DFT results

At the revPBE level, trigonal SiSn (space group #156) (+3% biaxial strain in the (0001) plane) shows an average DOS within approximately ±0.2 eV of the Fermi level of 0.126 states/eV per atom.
According to PET-OMat-S (machine-learned potential), trigonal Pt2NiSi6 (space group #164) has a ΔHf of -0.38 eV atom⁻¹.
At the PBE+U level, CsNiFeF6 (space group Imma) shows a mean atomic volume of 16.1 Å3/atom.
According to GGA-PBE, orthorhombic ZrTiO4 (space group #65) (+1.5% uniaxial strain along [001]) has a lattice parameter a of 6.666 Å, a b lattice parameter of 6.753 Å, a c of 3.180 Å, a mass per unit volume of 4.712 g/cm^3, a mean nearest-neighbour (NN) spacing of 2.009 Å and a shortest Ti–X distance (X in the first shell) of 1.968 Å. In experiments on unstrained ZrTiO4 (orthorhombic, Pbcn), the density is 5.15 g/cm³ (theoretical density from unit cell).
According to rev-vdW-DF2, orthorhombic HfTaCo6Al4 (space group #25) has a calculated Eg of 0.00 eV.
According to r2SCANh, zinc blende ScN has a calculated smallest valence-to-conduction band gap at the same k-point of 3.546 eV. In experiments on ScN (rock-salt, Fm-3m), the smallest direct gap is 2.1 eV.
At the HSE06@PBE level, monoclinic Ga3AlAs4 (space group #6) (-1% biaxial strain in the (001) plane) shows a calculated smallest valence-to-conduction band gap at the same k-point of 1.493 eV. Experiment gives Ga0.75Al0.25As (alloy, F-43m) a band gap of 1.81 eV (film, 300 K, direct, reflectivity).
At the WC level, trigonal NbAlMo (space group #156) shows an average DOS within approximately ±0.2 eV of the Fermi level of 0.547 states/eV per atom and a mean Fermi velocity ⟨vF⟩ of 4.089 10⁵ m/s.
At the GGA-PBE level, trigonal HgSiNP (space group #156) (+0.75% uniaxial strain along [11-20]) (remark: doubtful: the gap is so narrow that the bands may be crossed or inverted) shows a calculated smallest valence-to-conduction band gap at the same k-point of 0.072 eV.
At the GW (G0W0@PBE) level, tetragonal PtS shows a calculated Eg of 1.25 eV. In experiments on it, the optical gap is 0.8 eV (298 K).
According to MACE-MPA-0 (machine-learned potential), rhombohedral Rb4ZnPAs (space group #160) (remark: without LO-TO splitting) has a highest phonon wavenumber at q = 0 (without LO–TO splitting) of 380 1/cm.
According to HSE06@PBE, rhombohedral InAlO3 (space group #161) has a calculated smallest valence-to-conduction band gap at the same k-point of 4.032 eV.
According to rev-vdW-DF2, cubic GeBr4 (space group #215) (+4.5% biaxial strain in the (001) plane, other dimensions held) (remark: doubtful) has a hole effective mass mh* harmonically averaged over directions of 2.529 mₑ.
According to GGA-PBE, monoclinic Pb6HgZnSe8 (space group #10) has a mean atomic volume of 29.5 Å3/atom.
According to GGA-PBE, rhombohedral Sc2InAl2N5 (space group #166) (+2% uniaxial strain along [0001], other dimensions held) has a calculated smallest valence-to-conduction band gap at the same k-point of 2.232 eV.
According to HSE06@PBE, a sheet of SnGeSeTe (remark: doubtful) has an ionisation energy of 4.86 eV.
According to r2SCAN meta-GGA, W3MoO12 (space group Amm2) (-2.4% uniaxial strain along [010]) (remark: doubtful) has a hole effective mass mh* harmonically averaged over directions of 1.577 mₑ and a strain energy of 5.955 meV atom⁻¹.
According to MACE-MPA-0 (machine-learned potential), monoclinic Ag3In4Sn (space group #6) (+2% uniaxial strain along [001]) has a mean atomic volume of 23.8 Å3/atom.
According to PBE+D3(BJ), Mo2Se3Te (space group Imm2) (-0.75% biaxial strain in the (010) plane) has a mean atomic volume of 20.6 Å3/atom.
According to GGA-PBEsol, fcc Pt has a lattice parameter a of 3.916 Å, a mass per unit volume of 21.57 g/cm^3, a mean nearest-neighbour (NN) spacing of 2.769 Å, a shortest Pt–X distance (X in the first shell) of 2.769 Å and a d_max from Pt to its first coordination shell of 2.769 Å. When it is measured, a = 3.92 Å (fcc) and the density is 21.45 g/cm³ (native platinum).
At the GGA-PBEsol level, orthorhombic Cs2SnCdBr3Cl3 (space group #47) shows a mass per unit volume of 4.203 g/cm^3, a mean nearest-neighbour (NN) spacing of 2.918 Å, a lattice parameter a of 5.504 Å, a b lattice parameter of 5.679 Å, a c of 10.65 Å and an average of the 6 shortest interatomic distances from the Cd site of 2.718 Å.
At the DFT-LDA level, trigonal HfSnS4 (space group #156) shows a me* of 0.49 mₑ.
According to GGA-PBEsol, Ir2PtNiSi4 (space group Pm) (-3% biaxial strain in the (100) plane, other dimensions held) has an average DOS within approximately ±0.2 eV of the Fermi level of 0.239 states/eV per atom, a strain energy of 40.96 meV atom⁻¹ and an avg. in-plane stress (+ = tension) of -16.80 GPa.
According to GGA-PBEsol, AlBN2 (space group P3m1) (+3% biaxial strain in the (0001) plane) has a lowest q = 0 optical phonon frequency ν_opt (minus sign if imaginary) of 299.4 1/cm and an average high-frequency dielectric constant of 4.972.